When cubic perovskite NbO3Sr (Pm-3m) (+1.6% biaxial strain in the (111) plane) is calculated with DFT (PBEsol), the electronic DOS in a window of about ±0.2 eV centered on the Fermi energy is 0.239 states/eV per atom, the strain-induced change in total energy is 5.055 meV atom⁻¹ and the mean biaxial stress (tension positive) is 4.066 GPa.
We ran HSE06 hybrid DFT on MnIrCoPb (F-43m) and found that its bulk modulus B0 is 136 GPa.
We ran r2SCAN meta-GGA on F6PtSr (Fm-3m) (remark: doubtful) and found that its directionally averaged hole effective mass (harmonic mean) is 6.138 mₑ.
We ran HSE06+D3 on tetrabromogermane (C2/c) (at 8 GPa) and found that its calculated energy gap is 3.7 eV.
When Mn3W5 (I4/mmm) is calculated with HSE06 hybrid DFT (remark: doubtful), the enthalpy of formation is 0.5 eV/atom.
When LaKF4 (P4/mmm) is calculated with HSE06 hybrid DFT, the electron effective mass m* is 0.64 mₑ.
When B19 PtV is calculated with r2SCAN meta-GGA, the average volume per atom is 14 Å³/atom. When PtV (P4/mmm) is measured, the volume is 14.08 Å³/atom (diffraction).
When CoPd7Pt (Imm2) (spins ferromagnetic) is calculated with DFT (PBEsol), the average volume per atom is 14 Å³/atom.
We ran SevenNet-0 (machine-learned potential) on GeP4PbZn2 (I-4) and found that its elastic constant C44 is 22.57 GPa, its ν_VRH is 0.358, its longitudinal wave speed cL in a polycrystal is 4.031 km s⁻¹, its transverse acoustic velocity vT in polycrystalline form is 1.893 km s⁻¹ and its Debye temperature ΘD from the average sound velocity is 223.3 K.
When Ni2AuCuSn4 (P-3m1) is calculated with DFT (PBEsol), the bulk modulus B0 is 112 GPa.
We ran PBEsol+DMFT on NiPt2 (P-3m1) and found that its largest local d moment surviving at long times in the paramagnet is 0.506 μB, its max. d-shell μ_inst is 1.065 μB and its quasiparticle mass enhancement factor m*/mb is 1.698.
When carbonyl sulphide (R3m) is calculated with HSE06+D3, the bulk modulus B0 is 5 GPa.
We ran DFT (PBEsol) on CoOSc2 (R-3m) (-3% uniaxial strain along [0001], other dimensions held) and found that its electronic DOS in a window of about ±0.2 eV centered on the Fermi energy is 0.639 states/eV per atom, its mean magnitude of the group velocity on the Fermi surface is 3.405 10⁵ m/s, its strain-induced change in total energy is 9.604 meV atom⁻¹ and its uniaxial stress σ (positive in tension) is -8.265 GPa.
When Au5CdP (P4/mmm) is calculated with r2SCAN meta-GGA, the calculated energy gap is 0.0 eV.
When Co2Si2Zr (I4/mmm) (-1% uniaxial strain along [100]) is calculated with mBEEF, the average volume per atom is 13 Å³/atom.
We ran r2SCAN meta-GGA on CPbZr3 (Cmcm) (on the lattice of Zr3GaC) and found that its electronic DOS in a window of about ±0.2 eV centered on the Fermi energy is 0.476 states/eV per atom.